First-principles data

Q: What does DFT (r2SCAN) give for CPbSiSn in P3m1?
A: The mass per unit volume is 7.029 g/cm³, the ⟨d_NN⟩ is 2.326 Å, the length of lattice vector a is 3.347 Å, the length of lattice vector c is 26.75 Å and the mean bond length between the Pb site and its 4 nearest neighbours is 3.266 Å.

Task: estimate the r2SCAN+rVV10 result for HfZrO₄ (hafnium zirconate) in P3̄m1 (strained +2.25% in shear between [11̄00] and [112̄0]).
Answer: computed electronic band gap 4.5 eV

Q: What does SCAN give for a sheet of In3GaTe2Se2 (-2% uniaxial strain in its plane, at right angles to a shortest lattice vector) (remark: doubtful)?
A: The E_vac − E_VBM is 5.8 eV.

Q: What does DFT (r2SCAN) give for SnPbSi2O8 in Imm2?
A: The ΔH_f is -2.0 eV atom⁻¹.

Task: estimate the DFT (PBEsol) result for 24R-carborundum in R3m (-0.5% (0001) biaxial strain).
Answer: CBM effective mass 0.45 m0
Experimentally, unstrained SiC (phase not stated) has an electron mass of 0.6 m_e.

Task: estimate the PBE+D3(BJ) result for Te3Cl2 in P21/c.
Answer: average volume per atom 30 Å3/atom
When it is measured, the volume is 30.26 Å³/atom (diffraction).

Task: estimate the DFT (r2SCAN) result for double perovskite Ba₂MgMoO₆.
Answer: mass per unit volume 6.147 g/cm³, ⟨d_NN⟩ 2.136 Å, length of lattice vector a 8.095 Å and mean bond length between the Mg site and its 6 nearest neighbours 2.116 Å
Measurements on it find a = 8.084 Å.

Q: What does DFT (r2SCAN) give for Sn5Cd3O8 in P4mm?
A: The N(E) within ~0.4 eV of E_F is 0.319 states/eV per atom.

Q: What does DFT (PBE) give for C₂NbSb in P6₃mc?
A: The ΔH_f is 0.6 eV atom⁻¹.

Task: estimate the DFT (PBEsol) result for theta-aluminium oxide (-3% (001) biaxial strain).
Answer: strain energy per atom 18.92 meV per atom, mean in-plane stress σ_∥ (positive = tensile) -10.02 GPa and directional harmonic mean hole mass ⟨1/m_h*⟩⁻¹ 3.902 m0

Task: estimate the DFT (PBEsol) result for a 2D form of Ge₂SSe (+4% uniaxial strain along the shortest lattice vector).
Answer: strain energy per atom 7.057 meV per atom and 2D uniaxial stress σ (positive in tension) 1.541 N/m

Task: estimate the PET-OMat-S (machine-learned potential) result for Co2Ni3Si10 in Immm (-1% biaxial strain in the (001) plane).
Answer: strain energy per atom 1.812 meV per atom and mean in-plane stress σ_∥ (positive = tensile) -2.345 GPa

Q: What does DFT (PBEsol) give for MoCo9 in P-6m2 (on the lattice of MoRh9)?
A: The net magnetization is 1.5 Bohr magnetons per atom.

Task: estimate the DFT (PBEsol) result for rock-salt lutetium monosulfide in Fm3̄m.
Answer: average volume per atom 19 Å3/atom
In the lab, it shows a volume of 18.85 Å³/atom (diffraction).

Task: estimate the DFT (PBEsol) result for CrAsO₄ (chromic arsenate) in Cmcm (remark: not the ground state).
Answer: ΔH_f -1.5 eV atom⁻¹
In the lab, CrAsO4 (phase not stated) shows a formation enthalpy of -1062.1 kJ/mol (298.15 K).

Q: What does DFT (PBE) give for F₆In₂KMo in Fm3̄m?
A: The ΔH_f is -2.1 eV atom⁻¹.

Q: What does MACE-MPA-0 (machine-learned potential) give for Ba3Ti2SnO9 in Pmm2?
A: The average volume per atom is 14 Å3/atom.

Q: What does TPSS give for Co₂GeNi₂Si in P3m1?
A: The N(E) within ~0.2 eV of E_F is 0.697 states/eV per atom, the spin polarization near the Fermi level is -19.96 % and the maximum local spin moment is 0.361 μB.

Task: estimate the DFT (PBEsol) result for Al2SbAs in P-4m2 (on the lattice of Ga2SbAs).
Answer: Hill-averaged shear modulus G_H 33.24 GPa, VRH Young's modulus 85.46 GPa, elastic constant C11 117.6 GPa, elastic constant C12 30.42 GPa and elastic constant C13 51.27 GPa

Q: What does DFT (PBE) give for sinoite (disilicon dinitride oxide) (under biaxial strain of +3% in the (010) plane, other dimensions fixed)?
A: The computed lowest direct bandgap is 4.315 eV.

Task: estimate the PET-OMat-S (machine-learned potential) result for Al₈As₇Sb in Pm (+1% (001) biaxial strain).
Answer: strain energy per atom 1.829 meV per atom and mean in-plane stress σ_∥ (positive = tensile) 1.188 GPa

Task: estimate the DFT (r2SCAN) result for Ag₃LiO₆Rh₂ in C2/m.
Answer: N(E) within ~0.4 eV of E_F 0.388 states/eV per atom, spin polarization near the Fermi level -66.03 % and maximum local spin moment 0.563 μB

Q: What does PET-OMAD-S (machine-learned potential) give for TaNb2P3 in P-6m2?
A: The elastic constant C44 is 176.5 GPa.

Q: What does DFT (LDA) give for MoS₄Ta in P6̄m2 (at 1 GPa)?
A: The N(E) within ~0.2 eV of E_F is 0.384 states/eV per atom.